Benchmark for YNb6Sn6 (P6/mmm)

### Lattice constant c
| source | value | notes |
|---|---|---|
| lab | 9.5 Å | 293 K, diffraction |
| r²SCAN | 9.577 Å | calculated |
| PBE | 9.614 Å | calculated |

### Lattice constant a
| source | value | notes |
|---|---|---|
| lab | 5.75 Å | 293 K, diffraction |
| PBE | 5.795 Å | calculated |
| r²SCAN | 5.784 Å | calculated |

### Volume
| source | value | notes |
|---|---|---|
| lab | 20.92 Å³/atom | 293 K, diffraction |
| PET-OMAD-S (machine-learned potential) | 20.8 Å³/atom | calculated |
| PBE | 21.52 Å³/atom | calculated |
| PBEsol | 21.01 Å³/atom | calculated |
| r²SCAN | 21.39 Å³/atom | calculated |